Calculated properties

Calculations on TiHf2NbSi4 (space group Pmmm) with MACE-MPA-0 (machine-learned potential) yield a bulk elastic modulus of 136 GPa.

Calculations on TaNbN (space group P4/nmm) with PET-MAD-S 1.6 (machine-learned potential) yield a bulk elastic modulus of 244 GPa.

Calculations on InSbSeTe2 (space group No. 160) with PET-MAD-S 1.6+D3(BJ) (machine-learned potential) yield a bulk elastic modulus of 31 GPa.

Calculations on Cs2S3 (space group Cmc21) with MACE-MPA-0 (machine-learned potential) yield a bulk elastic modulus of 13 GPa.

With PBE+D3(BJ), we obtain for arsenic(V) chloride (space group No. 14) a bulk elastic modulus of 6 GPa.

Calculations on trimagnesium diphosphide (space group No. 164) with PBEsol yield a bulk elastic modulus of 64 GPa.

When Cu (Fm-3m) is measured, the bulk modulus is 137.8 GPa. Calculations on Cu (space group Fm-3m) with LDA (remark: doubtful) yield a bulk elastic modulus of 201 GPa.

Calculations on Mg2HfSiO6 (space group No. 146) (on the lattice of Mg2TiSiO6) with MACE-MPA-0 (machine-learned potential) yield a bulk elastic modulus of 188 GPa.

With SevenNet-0 (machine-learned potential), we obtain for CuZnO2 (space group No. 156) a bulk elastic modulus of 123 GPa.

Calculations on NbWTi2O8 (space group No. 44) with PET-MAD-S 1.6 (machine-learned potential) yield a bulk elastic modulus of 229 GPa.

When CdTe (F-43m) is measured, the bulk modulus is 42.4 GPa. With PBEsol, we obtain for cadmium(II) telluride a bulk elastic modulus of 41 GPa.

With MACE-MPA-0 (machine-learned potential), we obtain for SrCaO2 (space group Pnma) a bulk elastic modulus of 84 GPa.

With PBEsol, we obtain for Al3NAs2 (space group No. 119) a bulk elastic modulus of 95 GPa.

In the lab, CrN (Fm-3m) shows a bulk modulus of 257 GPa (powder, 300 K, synchrotron X-ray diffraction in a large-volume press). Calculations on rocksalt chromium(III) nitride with PET-OMat-S (machine-learned potential) (remark: not the ground state) yield a bulk elastic modulus of 200 GPa.

With PET-OMat-S (machine-learned potential), we obtain for Ga3PAsSb (space group No. 44) a bulk elastic modulus of 57 GPa.

Calculations on Mg3ZnO4 (space group R-3m) with rigid-ion Morse (force field) yield a bulk elastic modulus of 173 GPa.